DFT results

Fr3YLu2S6 [C2/m], at 4 GPa by DD-r2SCANH → calculated bandgap 3.5 eV
Y2H2BrI3 [P-3m1], P-3m1 ordering, 5% unlike pairs by GLLB-SC → calculated bandgap 4.9 eV
CaO6Cl2 [C2/c], lattice fixed to that of CaO6Br2 by HSE06 hybrid DFT → calculated bandgap 6.8 eV
Rb2MoOCl5 [I4mm], lattice fixed to that of K2MoOCl5 by HSE06 hybrid DFT → calculated bandgap 2.6 eV
BaSb3 [P2_1/c] by rMS-RPBEl → calculated bandgap 0.6 eV
InAl3P4 [Amm2], (100)-plane biaxial strain: -1% by r2SCAN0 → calculated bandgap 3.0 eV
BiO2 [C2/c], (001)-plane biaxial strain: +3% by HSE06 hybrid DFT → calculated bandgap 2.0 eV [experiment: unstrained BiO2 (C2/c): band gap 2.0 eV (powder)]
Sn2GeSi5 [Amm2] by HSE12 → calculated bandgap 1.1 eV